Computed values

formula  space group  system  lab value  theory  remark  computed band gap [eV]
BaCuO2  Cmcm  -  -  DFT-r2SCAN  -  0.65
tetragonal Ba2CaLaSb2  P-4m2  -  -  HISS  -  0.00
AlB2-type yttrium diboride  P6/mmm  -  band gap 0 eV (metallic, no gap)  MS-B86bl  -  0.00
monoclinic Li2LuBiTe4  P2/m  -  -  r²SCAN+D3(BJ)+SOC  -  1.05
orthorhombic KCaI2Br  Cmcm  -  -  DSH  -  6.34
LaAlS2  Pmn21  -  -  AM05  -  1.00
trigonal Co2ZnGe2  P-3m1  at the lattice parameters of Co2SiGe2  -  DFT-HSE06  -  0.00
triclinic MgZn2In2Se6  P1  -  -  GW (G₀W₀@HSE06)  -  2.36
hexagonal Mg3ZnO4  P-6m2  +3% axial strain along [11-20] at fixed cross-section  -  DFT-PBEsol  -  2.19
monoclinic Zn3AsI3  Pm  -  -  DFT-HSE06  -  2.47
SrSc2HfO6  R-3  -  -  DD-PBE0+SOC  -  7.29
tetragonal SrNbNO2  P4mm  at the lattice parameters of BaNbNO2  unstrained SrNbNO2 (alloy, I4/mcm): band gap 1.9 eV (optical absorption edge)  DFT-PBEsol  -  0.97
orthorhombic MgZnSe2  Pmma  -  -  evGW0@r²SCAN  -  3.15
hexagonal MoAl5  P-62m  -  -  DFT-PBEsol  -  0.00
Zn6S2TeSe3  P1  -1.5% uniaxial strain along [001]  -  DD-RSH-CAM  -  2.96
monoclinic Ca2AuIn3  Cm  -  -  HSEsol+SOC  -  0.00
zinc-blende beryllium selenide  -  (001)-plane biaxial strain: +3%, cell clamped out of plane  unstrained BeSe (adamantine, F-43m): band gap 4.3 eV (300 K)  DFT-HSE06  -  3.42
tetragonal SrCa2Cd  P4mm  -  -  DFT-HSE06  -  0.00
rhombohedral In2Ga5P3As4  R3m  -  -  DFT-PBEsol  -  0.49
monoclinic AgAsO3  C2/m  -  -  GW (G₀W₀@HSE06)  -  2.60
RbNa2As  Fm-3m  -  -  revPBE0  -  1.70
SnC  P3m1  +1.6% biaxial strain in the (0001) plane  -  PBEsol0  -  2.03
monoclinic WMo2S4Te2  Cm  +2% axial strain along [010] at fixed cross-section  -  HSE06+D3(BJ)  -  1.16
SnSi4Ge2C  Pm  -  -  DFT (LDA)  -  0.00
tetragonal BeZnSe2  P-4m2  -  -  DFT-HSE06  -  3.58
trigonal HgPbSnSe3  P3m1  -  -  DFT (LDA)  -  0.00
orthorhombic Sc2GaN3  Pmmm  -  -  SCAN0  -  2.66
monoclinic lithium platinate  C2/m  -  band gap 2.3 eV (UV-visible reflectance)  HSEsol  -  3.64
monoclinic MgBe2Se3  Cc  -  -  DFT-HSE06  -  3.59
RuAgBi2O6  R3  -  -  HSEsol  doubtful  1.37
triclinic Ba2Ga2Al2Se3S5  P1  -  -  DD-r²SCANH  -  4.18
MgZn4S3Se2  R3m  +1.2% uniaxial strain along [1-100]  -  GW (G₀W₀@r²SCAN)  -  2.95